DFT results

inverse Heusler CoMn2Ge [F-43m, no. 216], uniaxial strain ε = +0.5% along [001]
functional: DFT-LDA
calculated VBM–CBM gap: 0.00 eV

ZrNF [F-43m, no. 216]
functional: DFT (PBE)
calculated VBM–CBM gap: 3.25 eV

Cd6S5Se [P3m1, no. 156]
functional: HSE06@PBE
calculated VBM–CBM gap: 1.51 eV

cubic LaAlO3 [Pm-3m], +1.5% biaxial strain in the (001) plane
functional: GW (G0W0 from PBE)
calculated VBM–CBM gap: 4.48 eV
experiment: unstrained LaAlO3 (perovskite): band gap = 5.6 eV (d-state bandgap)

Ba2PbSn3O9 [P4/mmm], at 10 GPa
functional: HSE06@PBE
calculated VBM–CBM gap: 3.31 eV

MgCdZn2S4 [Amm2], +3.6% biaxial strain in the (010) plane, other dimensions held
functional: r2SCAN meta-GGA
calculated VBM–CBM gap: 2.12 eV

cubic AlCs3F6, uniaxial strain ε = +1% along [111]
functional: RPBE
calculated VBM–CBM gap: 6.18 eV

NbTaC [P3m1, no. 156], (0001) biaxial strain, ε = -0.75%
functional: DFT (PBE)
calculated VBM–CBM gap: 0.00 eV

GeSc4Te7 [P-3m1, no. 164], (0001) plane strained biaxially by +1.6%, remaining dimensions unchanged
functional: HSEsol
calculated VBM–CBM gap: 1.21 eV

K2NiF4-type CrSr2O4
functional: revPBE
calculated VBM–CBM gap: 0.00 eV
experiment: CrSr2O4 (I4/mmm): band gap = 0.3 eV (film, in-plane optical conductivity)

ScBi3O6 [P-3m1]
functional: HSEsol
calculated VBM–CBM gap: 1.81 eV

La2WS6 [R-3], at 1.5 GPa
functional: DFT (PBEsol)
calculated VBM–CBM gap: 0.00 eV

RuSrO3 [C2/m, no. 12], (100) plane strained biaxially by +2%, remaining dimensions unchanged
functional: DFT (PBE)
calculated VBM–CBM gap: 0.00 eV
experiment: unstrained RuSrO3 (Pnma): band gap = 0 eV (a metal, no gap)

InSc5N6 [P2/m, no. 10], (001) biaxial strain, ε = +2.4%
functional: HSE06 hybrid DFT
calculated VBM–CBM gap: 1.46 eV

BiAuHg2 [F-43m, no. 216], at p = 6 GPa
functional: DFT (PBE)
calculated VBM–CBM gap: 0.00 eV

Cr2GaCuSe6 [R3, no. 146], uniaxial strain ε = -0.5% along [0001]
functional: HSEsol
calculated VBM–CBM gap: 0.00 eV

ZrSiO4 [C2/m, no. 12]
functional: HSE06 hybrid DFT
calculated VBM–CBM gap: 6.08 eV
experiment: ZrSiO4 (phase not stated): band gap = 6.5 eV (approximate)

diamond (C), (001) biaxial strain, ε = +1.5%
functional: HSE06 hybrid DFT
calculated VBM–CBM gap: 4.77 eV
experiment: unstrained C (diamond, Fd-3m): band gap = 5.5 eV

VTiHf2O8 [Cm, no. 8], (100) biaxial strain, ε = -2%
functional: r2SCAN meta-GGA
calculated VBM–CBM gap: 0.66 eV

PbCuO2 [P4/mmm]
functional: DFT-LDA
calculated VBM–CBM gap: 0.00 eV

PdCo3 [Pmmm, no. 47]
functional: DFT (PBE)
calculated VBM–CBM gap: 0.00 eV

Ta2O5 [Cmmm, no. 65], +4.5% strain along the [001] axis, no transverse cell relaxation
functional: BLYP
calculated VBM–CBM gap: 1.98 eV
experiment: unstrained Ta2O5 (phase not stated): band gap = 4.2 eV (300 K)

tetragonal TiBaO3 [P4mm, no. 99], at the lattice parameters of PbTiO3
functional: HSE06 hybrid DFT
calculated VBM–CBM gap: 3.39 eV
experiment: unstrained TiBaO3 (tetragonal, P4mm): band gap = 3.2 eV (approximate)

Al2SeS, sheet, +3% biaxial strain in its plane
functional: WC
calculated VBM–CBM gap: 1.83 eV

ordered W0.5Mo0.5S2, freestanding sheet
functional: HSE06 hybrid DFT
calculated VBM–CBM gap: 2.24 eV

ordered Ge0.3Si0.7 [R3m, no. 160], at the lattice parameters of Sn3Si7
functional: DFT (PBEsol)
calculated VBM–CBM gap: 0.52 eV
experiment: Ge0.3Si0.7 (alloy, amorphous): optical gap = 1.5 eV (film, hydrogenated (a-SiGe:H), Tauc plot)

HfTiN2 [P4/mmm], +1.2% shear strain between [100] and [001]
functional: vdW-DF
calculated VBM–CBM gap: 0.00 eV

YNbO4 [I-4m2], at 4 GPa
functional: mBJ
calculated VBM–CBM gap: 2.72 eV
experiment: YNbO4 (C2/c) at ambient pressure: optical gap = 4.4 eV (luminescence excitation spectrum)

HfSSe [P3m1, no. 156], uniaxial strain ε = -1.5% along [1-100]
functional: rev-vdW-DF2
calculated VBM–CBM gap: 0.56 eV

Zn3S2Se [Cc, no. 9]
functional: HSE06@PBE
calculated VBM–CBM gap: 3.15 eV

GeSiN2O [P2_1, no. 4]
functional: GW (G0W0 from PBE)
calculated VBM–CBM gap: 5.70 eV

ordered Zr0.25Hf0.75O2 [Cm, no. 8]
functional: DFT (PBE)
calculated VBM–CBM gap: 4.66 eV